Q: What does GGA-PBEsol give for Al1 As4 Ga1 In2 (I-4, #82)?
A: The energy of formation is -0.3 eV per atom.

As measured, unstrained Ba2CdTeO6 (Fm-3m) has a highest zone-centre phonon of 745 cm⁻¹ (powder, Raman).
Q: What does r2SCAN+D3(BJ)-ATM give for Ba2CdTeO6 (R-3) (+3.6% biaxial strain in the (0001) plane, other dimensions held) (remark: without LO-TO splitting)?
A: The top optical phonon is 663 cm⁻¹.

Task: estimate the PET-OMat-S (machine-learned potential) result for Sb2 Ti5 W1 (P-4m2, #115).
Answer: energy of formation -0.3 eV per atom

Task: estimate the rVV10 result for Hf2SnS4Se2 (P-3m1).
Answer: bulk modulus 37 GPa

In experiments on unstrained BiFeO3 (rhombohedral R3c), the highest zone-centre phonon is 525 cm⁻¹ (bulk sample, E mode, Raman spectroscopy).
Task: estimate the r²SCAN result for rhombohedral BFO (R3c, #161) (under biaxial strain of -3% in the (0001) plane, other dimensions fixed) (remark: without LO-TO splitting).
Answer: top optical phonon 680 cm⁻¹

Q: What does GGA-PBEsol give for CaAl2Te4 (Cccm)?
A: The transverse speed of sound in a polycrystal is 1.886 km/s and the elastic Debye temperature is 200.0 K.

In the lab, CsH (Fm-3m) shows a cohesive energy of 82 kcal/mol (atomization energy per formula unit).
Q: What does AFQMC give for CsCl-type CsH (Pm-3m)?
A: The cohesive energy is 1.829 eV/atom.

Q: What does BEEF-vdW give for ordered Ta1.5Nb2.5Pt (Amm2, #38)?
A: The energy of formation is -0.2 eV per atom.

Q: What does HSE give for ScInGa2N4 (P3m1)?
A: The computed smallest direct gap is 2.241 eV.

Q: What does PBEsol on HSE06 bands+SOC give for Al3 B1 P4 (R3m, #160)?
A: The electron mobility at 300 K (mean over directions) is 327.0 cm²/(V s), the electron mobility at 300 K (in the basal plane) is 322.4 cm²/(V s), the electron mobility at 300 K (along c) is 336.3 cm²/(V s), the hole mobility at 300 K (mean over directions) is 118.0 cm²/(V s), the hole mobility at 300 K (in the basal plane) is 160.7 cm²/(V s) and the hole mobility at 300 K (along c) is 32.54 cm²/(V s).

Q: What does GGA-PBEsol give for Se2 Te1 Y2 (P-3m1, #164) (remark: without LO-TO splitting)?
A: The top optical phonon is 200 cm⁻¹.

Task: estimate the WC result for Al2 C1 N2 O2 (P63/mmc, #194).
Answer: computed smallest direct gap 3.624 eV

Q: What does GGA-PBEsol give for Cu2O (Pn-3m) (-3% uniaxial strain along [110])?
A: The lowest optical phonon at the zone centre (negative if imaginary) is 63.82 cm⁻¹.

Q: What does MS2 give for Al2 Mo1 Ti1 (P4/mmm, #123)?
A: The volume is 15 Å³ per atom.

Q: What does GGA-PBEsol give for Al1 Ga2 N2 P1 (Imm2, #44) ((100)-plane biaxial strain: +1%)?
A: The volume is 14 Å³ per atom.

Q: What does r²SCAN give for Ca1 Co1 H6 Li1 (F-43m, #216) ((110)-plane biaxial strain: +1%)?
A: The density is 2.388 g/cm³, the mean distance to the nearest neighbour is 1.714 Å, the shortest distance from Ca to its first shell of neighbours is 2.378 Å, the longest distance from Ca to its first shell of neighbours is 2.416 Å and the strain normal to the (110) plane is -0.712 %.